When cubic Li₂AuGa [F-43m, no. 216] is calculated with SCAN, the volume is 14.2 Å³/atom. Experiment gives it a volume of 14.81 Å³/atom (diffraction). When monoclinic BaBiO₃ [C2/m, no. 12] (+3% (100) biaxial strain, out-of-plane dimension fixed) is calculated with DFT (PBE), the energy relative to the unstrained cell is 21.98 meV/atom and the mean in-plane stress, positive in tension is 6.544 GPa. When rhombohedral Ge₃Si₇ [R3m, no. 160] (under biaxial strain of -1.5% in the (0001) plane) is calculated with PET-OMat-S (machine-learned potential), the energy relative to the unstrained cell is 5.807 meV/atom and the mean in-plane stress, positive in tension is -2.994 GPa. When trigonal W₂SSeTe₂ [P3m1, no. 156] is calculated with rev-vdW-DF2, the formation energy is -0.35 eV/atom. When cubic Ta₄Co₇Ge₆ [Im-3m, no. 229] is calculated with DFT (r2SCAN), the net magnetic moment is 0.53 μB/atom. We ran DFT (r2SCAN) on L12 HfAl₃ and found that its density of states within about 0.2 eV of the Fermi level is 0.423 states/eV per atom and its melting point is 1729 K. As measured, HfAl3 (I4/mmm) has a melting point of 1863 K (assessed phase diagram). When VSnHfSe6 [P3m1] is calculated with DFT (LDA) (remark: doubtful: it includes the strain energy of another functional's geometry), the formation energy is -0.71 eV/atom. We ran DFT (LDA) on hexagonal CdPbPF [P-6m2, no. 187] (lattice fixed to that of CdHgPF) and found that its density of states within about 0.2 eV of the Fermi level is 0.388 states/eV per atom and its mean Fermi velocity is 7.575 10⁵ m/s. We ran vdW-DF-C09 on trigonal GaBNP [P3m1, no. 156] (at 6 GPa) and found that its volume is 12.0 Å³/atom. We ran GFN1-xTB (tight binding) on Ru and found that its volume is 14.1 Å³/atom. Experiment gives Ru (P63/mmc) a volume of 13.55 Å³/atom (diffraction). We ran MACE-MPA-0 (machine-learned potential) on rhombohedral ZnGeCl₆ [R-3, no. 148] and found that its bulk modulus is 20 GPa. When trigonal Cs₂AgGaCl₆ [P-3m1, no. 164] (uniaxially strained by +1.6% along [0001]) is calculated with PW91 (remark: doubtful), the hole mass (harmonic mean over directions) is 4.559 m_e.